Crystal	Symmetry	System	Theory	Remark	Result	measured
lutetium palladium silicide Lu2Pd2Si	Immm	-	r²SCAN+SOC	doubtful	average DOS within approximately ±0.2 eV of the Fermi level 0.576 states/eV per atom	-
Zn2Cd2Se3Te	Pm	-	hybrid DFT (HSE06)	-	volume per atom 27.5 A^3/atom	-
CsRbNa2Ti2O6	Amm2	+2.4% strain applied along the [100] axis	DFT (r2SCAN)	-	elastic strain energy 5.502 meV per atom; axial stress under uniaxial loading (tensile positive) 4.789 GPa	-
Ti2Pd2Ni2InAl	P-4m2	-	DFT-PBEsol	-	elastic stiffness c33 191.6 GPa; elastic stiffness c44 78.51 GPa; Poisson's ratio (Voigt–Reuss–Hill average) 0.373; vL (polycrystal) 5.293 km s⁻¹; transverse wave speed cT in a polycrystalline solid 2.383 km s⁻¹; elastic-constant Debye temperature TD 329.5 K	-
B3GaAs4	P3m1	using the B3GaP4 cell parameters	SevenNet-0 (machine-learned potential)	without LO-TO splitting	maximum zone-center phonon frequency (no LO-TO splitting) 805 1/cm	-
magnesium hafnium oxide MgHfO3	R-3	-	hybrid DFT (HSE06)	-	calculated electronic band gap 6.73 eV	-
Ca4Sn2SeO7	Pm	-	DFT (r2SCAN)	doubtful	hole effective mass (harmonic mean over directions) 0.463 m_0	-
Al2BP3	P3m1	at 4.5 GPa	PBE0	-	calculated minimum direct energy gap 2.941 eV	-
Zr-Zn-In compound Zr2ZnIn	I4/mmm	-	DFT (LDA)	-	E_f -0.35 eV/atom	-
InSbSe3	Cmc2_1	-1.5% strain applied along the [100] axis	Hartree-Fock	-	calculated electronic band gap 5.65 eV	unstrained InSbSe3 (α, orthorhombic): band gap 1.1 eV
Ta-Nb-Ru-Pt compound Ta2NbRu6Pt3	C2/m	at 4 GPa	hybrid DFT (HSE06)	-	calculated electronic band gap 0.00 eV	-
Ba3Sc2Cu2O5S2	I4/mmm	-	DFT-PBEsol	-	B0 96 GPa	-
K2Na2STe	P4mm	-	DFT-PBEsol	-	E_f -1.01 eV/atom	-
CaSi2Al2	P4/nmm	-	PET-OMat-S (machine-learned potential)	-	minimum optical phonon frequency ω_min at the Γ point (imaginary modes negative) 70.03 1/cm	-
Ta4Ga2CN	P-3m1	-	hybrid DFT (HSE06)	doubtful: it includes the strain energy of another functional's geometry	E_f -0.66 eV/atom	-
full-Heusler VRu2Ga	-	-	SCAN	-	average DOS within approximately ±0.2 eV of the Fermi level 0.128 states/eV per atom	-
W2MoNi	P4/mmm	-	revTPSS	-	E_f 0.17 eV/atom	-
barium aluminum gallium telluride Ba2Al3GaTe8	P-42m	-	HISS	-	VRH shear modulus G 14.53 GPa; modulus of elasticity (Hill average) 36.33 GPa; largest normal-mode wavenumber at the simulation cell's Brillouin-zone center 371.9 1/cm; mixing enthalpy with respect to P4/nbm BaAl2Te4 and P4/nbm BaGa2Te4 -0.079 meV per atom; Poisson's ratio (Voigt–Reuss–Hill average) 0.250; vL (polycrystal) 3.001 km s⁻¹	-
magnesium zinc oxide MgZn2O3	P3m1	(0001) biaxial strain, ε = +1.5%	hybrid DFT (HSE06)	-	calculated electronic band gap 2.94 eV	MgZn2O3 (alloy, P63mc): band gap 3.99 eV (film, optical transmission)
Mn2RuC6As6	P-31m	-	DFT-PBEsol	-	E_f 1.39 eV/atom	-
Mn-Pd-Ga compound MnPd2Ga	Fm-3m	-	DFT-PBEsol	-	average DOS within approximately ±0.2 eV of the Fermi level 0.486 states/eV per atom; Fermi-surface average of vF 6.291 10⁵ m/s; spin polarisation near the Fermi level -20.02 %; largest on-site spin moment 3.797 μ_B	-
sodium potassium zinc sulfide NaKZnS2	P3m1	-	DFT (r2SCAN)	-	electron effective mass m* 0.18 m_0	-
Fe-Au compound FeAu3	Pmmn	-	DFT-PBEsol	-	magnetic moment 0.81 Bohr magnetons per atom	FeAu3 (alloy, Fm-3m): saturation moment per atom 0.725 μB
ScTaO4	Cmmm	-	MACE-MPA-0 (machine-learned potential)	-	minimum optical phonon frequency ω_min at the Γ point (imaginary modes negative) 16.43 1/cm	-